DFT results

According to PET-OMat-S (machine-learned potential), YVB4 in P6/mmm has an arithmetic mean of the Voigt and Reuss shear moduli of 198.1 GPa, a Hill-averaged Young's modulus of 444.2 GPa, an elastic constant C11 of 486.1 GPa, an elastic constant C12 of 33.71 GPa, an elastic constant C13 of 96.06 GPa and an elastic constant C33 of 341.8 GPa.

At the DFT (PBEsol) level, ZnHgSSe in R3m shows an arithmetic mean of the Voigt and Reuss shear moduli of 21.24 GPa, a Hill-averaged Young's modulus of 57.22 GPa, an elastic constant C11 of 94.11 GPa, an elastic constant C12 of 46.70 GPa and an elastic constant C13 of 43.12 GPa.

At the r2SCAN+rVV10 level, ordered ZrS₁.₅Te₀.₅ in Pmn2₁ shows an arithmetic mean of the Voigt and Reuss shear moduli of 17.04 GPa, a Hill-averaged Young's modulus of 42.90 GPa and a ν_VRH of 0.259.

According to DFT (PBEsol), NbScO₄ in C2/c has an arithmetic mean of the Voigt and Reuss shear moduli of 57.52 GPa, a Hill-averaged Young's modulus of 154.6 GPa, a ν_VRH of 0.344, a longitudinal wave velocity of the polycrystalline aggregate of 6.847 km/s and a v_t (polycrystal) of 3.339 km/s.

According to HISS, HgPb₃S₄ in P4/mmm has an arithmetic mean of the Voigt and Reuss shear moduli of 29.62 GPa, a Hill-averaged Young's modulus of 75.82 GPa, an elastic constant C11 of 91.33 GPa, an elastic constant C12 of 47.89 GPa, an elastic constant C13 of 26.23 GPa and an elastic constant C33 of 135.2 GPa.

At the PET-OMAD-S (machine-learned potential) level, ZnHgCd₂S₄ in Amm2 shows an arithmetic mean of the Voigt and Reuss shear moduli of 20.00 GPa, a Hill-averaged Young's modulus of 54.18 GPa, a ν_VRH of 0.355, a longitudinal wave velocity of the polycrystalline aggregate of 4.022 km/s, a v_t (polycrystal) of 1.908 km/s and a Debye temperature from elastic constants of 223.5 K.

Experiment gives Ir (Fm-3m) a Young's modulus of 528 GPa and a Poisson's ratio of 0.26. Experiment gives Ir (fcc, Fm-3m) a shear modulus of 209 GPa, a longitudinal speed of sound of 5380 m/s (293 K) and a transverse speed of sound of 3050 m/s. At the PET-OMAD-S (machine-learned potential) level, Ir in R3̄m shows an arithmetic mean of the Voigt and Reuss shear moduli of 208.1 GPa, a Hill-averaged Young's modulus of 525.7 GPa, a total energy with respect to the face-centered cubic phase of 45.66 meV/atom, a ν_VRH of 0.263, a longitudinal wave velocity of the polycrystalline aggregate of 5.336 km/s and a v_t (polycrystal) of 3.025 km/s.

At the DFT (PBEsol) level, Ta₂KCsO₆ in Fm3̄m shows an arithmetic mean of the Voigt and Reuss shear moduli of 128.2 GPa, a Hill-averaged Young's modulus of 316.5 GPa, a largest normal-mode wavenumber at the simulation cell's Brillouin-zone center of 845.9 cm^-1, a ν_VRH of 0.234, a longitudinal wave velocity of the polycrystalline aggregate of 6.841 km/s and a v_t (polycrystal) of 4.031 km/s.

At the DFT (PBEsol) level, Ca2MgAl6C6 in P-31m shows an arithmetic mean of the Voigt and Reuss shear moduli of 106.8 GPa, a Hill-averaged Young's modulus of 252.2 GPa, a largest normal-mode wavenumber at the simulation cell's Brillouin-zone center of 697.0 cm^-1, an energy of mixing ΔE_mix (reference states: MgAl₂C₂ and CaAl₂C₂, both in space group P3̄m1) of 12.74 meV/atom, a ν_VRH of 0.181 and a longitudinal wave velocity of the polycrystalline aggregate of 9.539 km/s.

According to SevenNet-0 (machine-learned potential), Ca6MgCd3In2 in I4mm has an arithmetic mean of the Voigt and Reuss shear moduli of 11.27 GPa, a Hill-averaged Young's modulus of 30.09 GPa, an elastic constant C11 of 47.77 GPa, an elastic constant C12 of 18.04 GPa, an elastic constant C13 of 25.12 GPa and an elastic constant C33 of 40.26 GPa.

According to PET-OMat-S (machine-learned potential), PtY₂Ge in Amm2 has an arithmetic mean of the Voigt and Reuss shear moduli of 40.84 GPa, a Hill-averaged Young's modulus of 106.6 GPa, a ν_VRH of 0.305, a longitudinal wave velocity of the polycrystalline aggregate of 4.234 km/s, a v_t (polycrystal) of 2.243 km/s and a Debye temperature from elastic constants of 263.3 K.

At the DFT (PBEsol) level, Ca₄Cs₄SbPAs₂ in I4mm shows an arithmetic mean of the Voigt and Reuss shear moduli of 10.33 GPa, a Hill-averaged Young's modulus of 26.54 GPa, a largest normal-mode wavenumber at the simulation cell's Brillouin-zone center of 246.2 cm^-1, an energy of mixing ΔE_mix (reference states: Cs₂Ca₂PAs and Cs₂Ca₂SbAs, both in space group P4mm) of 2.025 meV/atom, a ν_VRH of 0.285 and a longitudinal wave velocity of the polycrystalline aggregate of 3.031 km/s.

At the PET-OMat-S (machine-learned potential) level, CoPtMn in Imm2 shows an arithmetic mean of the Voigt and Reuss shear moduli of 140.5 GPa, a Hill-averaged Young's modulus of 365.5 GPa, a ν_VRH of 0.301, a longitudinal wave velocity of the polycrystalline aggregate of 5.876 km/s, a v_t (polycrystal) of 3.135 km/s and a Debye temperature from elastic constants of 455.9 K.

According to EAM (force field), PtPd₃Co₄ in I4/mmm has an arithmetic mean of the Voigt and Reuss shear moduli of 65.42 GPa, a Hill-averaged Young's modulus of 178.0 GPa, a largest normal-mode wavenumber at the simulation cell's Brillouin-zone center of 267.7 cm^-1, a ν_VRH of 0.360, a longitudinal wave velocity of the polycrystalline aggregate of 5.005 km/s and a v_t (polycrystal) of 2.339 km/s.

According to MACE-MPA-0 (machine-learned potential), MoNbSi₄C₆ in Pmm2 (remark: doubtful: the cell is unstable against strain in DFT) has an arithmetic mean of the Voigt and Reuss shear moduli of 83.84 GPa, a Hill-averaged Young's modulus of 219.8 GPa, a ν_VRH of 0.311, a longitudinal wave velocity of the polycrystalline aggregate of 8.199 km/s, a v_t (polycrystal) of 4.293 km/s and a Debye temperature from elastic constants of 636.1 K.

At the MACE-MPA-0 (machine-learned potential) level, InGaAl2Sb3As in Cm shows an arithmetic mean of the Voigt and Reuss shear moduli of 20.25 GPa, a Hill-averaged Young's modulus of 53.34 GPa, a largest normal-mode wavenumber at the simulation cell's Brillouin-zone center of 209.5 cm^-1, a ν_VRH of 0.317, a longitudinal wave velocity of the polycrystalline aggregate of 3.569 km/s and a v_t (polycrystal) of 1.848 km/s.

According to PET-OMat-S (machine-learned potential), GaIn₂AsP₂ in Cm has an arithmetic mean of the Voigt and Reuss shear moduli of 19.45 GPa, a Hill-averaged Young's modulus of 50.26 GPa, a ν_VRH of 0.292, a longitudinal wave velocity of the polycrystalline aggregate of 3.597 km/s, a v_t (polycrystal) of 1.949 km/s and a Debye temperature from elastic constants of 225.8 K.

At the MACE-MPA-0 (machine-learned potential) level, PdCaSi in P4/nmm shows an arithmetic mean of the Voigt and Reuss shear moduli of 31.91 GPa, a Hill-averaged Young's modulus of 83.02 GPa, an elastic constant C11 of 112.4 GPa, an elastic constant C12 of 24.91 GPa, an elastic constant C13 of 60.98 GPa and an elastic constant C33 of 122.2 GPa.

According to SevenNet-l3i5 (machine-learned potential), ordered In₀.₄Ga₀.₆N in I4̄m2 has an arithmetic mean of the Voigt and Reuss shear moduli of 68.95 GPa, a Hill-averaged Young's modulus of 179.9 GPa, an elastic constant C11 of 273.2 GPa, an elastic constant C12 of 60.67 GPa, an elastic constant C13 of 126.3 GPa and an elastic constant C33 of 206.9 GPa.

At the DFT (PBEsol) level, BeCd3S2Te2 in R3m shows an arithmetic mean of the Voigt and Reuss shear moduli of 18.05 GPa, a Hill-averaged Young's modulus of 48.66 GPa, an elastic constant C11 of 79.25 GPa, an elastic constant C12 of 37.69 GPa, an elastic constant C13 of 36.80 GPa and an elastic constant C33 of 101.5 GPa.

At the DFT (PBEsol) level, BaIn2Te2Se2 in C2 shows an arithmetic mean of the Voigt and Reuss shear moduli of 15.01 GPa, a Hill-averaged Young's modulus of 37.68 GPa, a largest normal-mode wavenumber at the simulation cell's Brillouin-zone center of 216.0 cm^-1, an energy of mixing ΔE_mix (reference states: BaIn₂Te₄ and BaIn₂Se₄, both in space group I422) of 12.03 meV/atom, a ν_VRH of 0.255 and a longitudinal wave velocity of the polycrystalline aggregate of 2.865 km/s.

According to PET-OMAD-S (machine-learned potential), rock-salt YP in Fm-3m has an arithmetic mean of the Voigt and Reuss shear moduli of 57.40 GPa, a Hill-averaged Young's modulus of 142.9 GPa, an elastic constant C11 of 220.3 GPa, an elastic constant C12 of 29.84 GPa, an elastic constant C44 of 40.39 GPa and a largest normal-mode wavenumber at the simulation cell's Brillouin-zone center of 284.8 cm^-1.

At the MACE-MPA-0 (machine-learned potential) level, Co2NiSn4 in R-3m shows an arithmetic mean of the Voigt and Reuss shear moduli of 39.69 GPa, a Hill-averaged Young's modulus of 105.2 GPa, an elastic constant C11 of 148.5 GPa, an elastic constant C12 of 82.60 GPa, an elastic constant C13 of 79.23 GPa and an elastic constant C33 of 125.1 GPa.

According to PET-OMAD-S (machine-learned potential), NbHf₂C₂N in I4mm has an arithmetic mean of the Voigt and Reuss shear moduli of 164.3 GPa, a Hill-averaged Young's modulus of 404.6 GPa, an elastic constant C11 of 476.2 GPa, an elastic constant C12 of 197.4 GPa, an elastic constant C13 of 94.94 GPa and an elastic constant C33 of 530.1 GPa.